Task: estimate the MS-B86bl result for chalcopyrite GaAlN2 ((100) in-plane biaxial strain of +0.8%).
Answer: volume per atom 11 Å^3/atom

Q: What does HISS+SOC give for tetragonal TiNbWAl intermetallic (P4mm, #99)?
A: The volume per atom is 16 Å^3/atom.

Task: estimate the optPBE-vdW result for cubic NbAgNi4 intermetallic (F-43m, #216).
Answer: volume per atom 13 Å^3/atom

Q: What does DFT-r2SCAN give for rhombohedral rubidium potassium platinum hydride RbKPtH2 (R3m, #160)?
A: The volume per atom is 27 Å^3/atom.

Q: What does r2SCAN+rVV10 give for cubic Ca3SiO5 (P-43m, #215)?
A: The volume per atom is 13 Å^3/atom.
When Ca3SiO5 (Cm) is measured, the volume is 13.36 Å³/atom (diffraction).

Q: What does PET-MAD-S 1.6 (machine-learned potential) give for orthorhombic Nb3V2Cr intermetallic (Cmmm, #65) ((001) in-plane biaxial strain of +2.4%)?
A: The volume per atom is 16 Å^3/atom.

Q: What does r2SCAN+rVV10 give for TiGeS2Se2 (P-3m1)?
A: The volume per atom is 21 Å^3/atom.

Task: estimate the DFT-PBEsol result for trigonal MgCd2S2Te (P3m1, #156) ((0001) in-plane biaxial strain of +1.5%).
Answer: volume per atom 28 Å^3/atom

Q: What does DFT-r2SCAN give for orthorhombic platinum boride Pt2B (Pnnm, #58)?
A: The volume per atom is 13 Å^3/atom.

Q: What does AM05 give for SrRu2Ge2 (I4/mmm)?
A: The volume per atom is 19 Å^3/atom.

Q: What does r2SCAN-L give for monoclinic tin platinum oxide SnPtO4 (P2/m, #10)?
A: The volume per atom is 12 Å^3/atom.

Q: What does DFT-HSE06 give for YRuRhAs2 (I-4m2)?
A: The volume per atom is 17 Å^3/atom.

Task: estimate the DFT-r2SCAN result for tetragonal MgZnCdHgSe4 (I-4, #82).
Answer: volume per atom 27 Å^3/atom

Task: estimate the optB86b-vdW result for rhombohedral Ru4GeSi3 (R3, #146) (at 2 GPa).
Answer: volume per atom 13 Å^3/atom

Task: estimate the optPBE-vdW result for tetragonal aluminum arsenide AlAs (P42/mnm, #136) (uniaxially strained by -2.4% along [110]).
Answer: volume per atom 25 Å^3/atom
In experiments on unstrained AlAs (F-43m), the volume is 22.67 Å³/atom (diffraction).

Task: estimate the DFT-PBEsol result for cubic BaSrCrTaO6 (F-43m, #216) (remark: not the ground state).
Answer: volume per atom 12 Å^3/atom

Q: What does DFT-r2SCAN give for KIBr2 (R-3m)?
A: The volume per atom is 49 Å^3/atom.

Task: estimate the DFT (LDA) result for MoRu (Pmma).
Answer: volume per atom 14 Å^3/atom

Q: What does DFT-HSE06 give for monoclinic copper nickel oxide CuNiO2 (C2/m, #12) (remark: doubtful: it relaxed to a cell whose proportions differ from the given one's by over 8%)?
A: The volume per atom is 10 Å^3/atom.

Q: What does DFT-PBEsol give for rhombohedral cadmium aluminum bismuth oxide Cd2AlBiO6 (R3, #146)?
A: The volume per atom is 12 Å^3/atom.

Q: What does DFT-r2SCAN give for NbCo2Cu (P4/mmm)?
A: The volume per atom is 12 Å^3/atom.

Task: estimate the DFT-r2SCAN result for tetragonal VIr2Rh intermetallic (P4/mmm, #123) ((110) in-plane biaxial strain of +2%).
Answer: volume per atom 14 Å^3/atom

Q: What does DFT-PBEsol give for gamma-Ca2SiO4?
A: The volume per atom is 14 Å^3/atom.
Experimentally, it has a volume of 14.02 Å³/atom (diffraction).

Task: estimate the PET-OMAD-S (machine-learned potential) result for triclinic ZnCdSi2P3As (P1, #1).
Answer: volume per atom 20 Å^3/atom

Q: What does vdW-DF3-opt1 give for orthorhombic CaLaCoCu intermetallic (Amm2, #38)?
A: The volume per atom is 22 Å^3/atom.

Q: What does HISS give for Ta4Au (I4/m) (+1% biaxial strain in the (110) plane)?
A: The volume per atom is 18 Å^3/atom.

Task: estimate the DFT-HSE06 result for monoclinic Ti3Zn6Si2Ge (C2/m, #12).
Answer: volume per atom 14 Å^3/atom

Task: estimate the DFT-r2SCAN result for trigonal lithium iridium selenide LiIrSe2 (P-3m1, #164).
Answer: volume per atom 18 Å^3/atom

Task: estimate the DFT-r2SCAN result for monoclinic silver cadmium iodide AgCdI3 (C2/m, #12).
Answer: volume per atom 37 Å^3/atom

Q: What does DFT-PBEsol give for monoclinic Ag2In2S3Se (C2, #5)?
A: The volume per atom is 25 Å^3/atom.

Q: What does DFT-r2SCAN give for monoclinic indium gallium aluminum selenide In2GaAlSe4 (C2, #5) ((001) in-plane biaxial strain of +4.5%) (remark: doubtful: two programs disagree under PBEsol)?
A: The volume per atom is 28 Å^3/atom.

Task: estimate the DFT-r2SCAN result for HgTe (P3221) (+1% biaxial strain in the (11-20) plane).
Answer: volume per atom 33 Å^3/atom
As measured, unstrained HgTe (F-43m) has a volume of 33.70 Å³/atom (diffraction).